crystal & space group & system & expt. & functional & remark & result \\
\hline
CoCr$_2$ & Fd$\bar{3}$m, no. 227 & -1.5% equibiaxial strain in (111) & - & mBEEF & - & energy relative to the unstrained cell 6.730 meV/atom; mean in-plane stress, positive in tension -6.578 GPa \\
Ca3SrO4 & Cmmm & - & - & DD-RSH-CAM & - & calculated band gap 6.65 eV \\
GaBAs2 & R3m & +1% biaxial strain in the (10-10) plane & - & DFT-HSE06 & - & calculated band gap 0.93 eV \\
NiTi$_2$ & I4/mmm, no. 139 & -1.2% equibiaxial strain in (001) & unstrained NiTi2 (Fd-3m): volume 14.94 Å³/atom (diffraction) & PET-OMAD-S (machine-learned potential) & - & volume 14.0 Å³/atom \\
CdHg$_2$Te$_4$Zn & P$\bar{4}$m2, no. 115 & -2% equibiaxial strain in (110) & - & DFT-HSE06 & without LO-TO splitting & highest zone-center phonon 175 cm-1 \\
MnCrAl & P4/nmm & - & - & rMS-RPBEl & - & formation energy -0.08 eV/atom \\
CdCu$_2$SSnTe$_3$ & Cm, no. 8 & - & - & DFT-r2SCAN & - & volume 27.8 Å³/atom \\
Li$_2$N$_9$Na & C2/m, no. 12 & - & - & DFT-r2SCAN & - & mean electronic relative permittivity 2.583; long-wavelength refractive index (mean over directions) 1.607 \\
In8SnPb & C2/m & -0.8% biaxial strain in the (010) plane & - & HSE12s & - & density of states within about 0.2 eV of the Fermi level 0.403 states/eV per atom; mean in-plane stress, positive in tension -0.422 GPa \\
boron nitride & Fmm2, no. 42 & - & BN (F-43m): volume 5.91 Å³/atom (diffraction) & vdW-DF3-opt2 & - & volume 8.9 Å³/atom \\
AlCuMo & P4/nmm, no. 129 & - & - & MACE-MPA-0 (machine-learned potential) & - & shear modulus (Hill average) 67.58 GPa; Young's modulus (Hill average) 177.8 GPa; elastic constant C11 242.5 GPa; elastic constant C12 124.2 GPa; elastic constant C13 119.6 GPa; elastic constant C33 232.6 GPa \\
CaLa$_2$NSn & P4/mmm, no. 123 & - & - & DFT-r2SCAN & - & volume 25.7 Å³/atom \\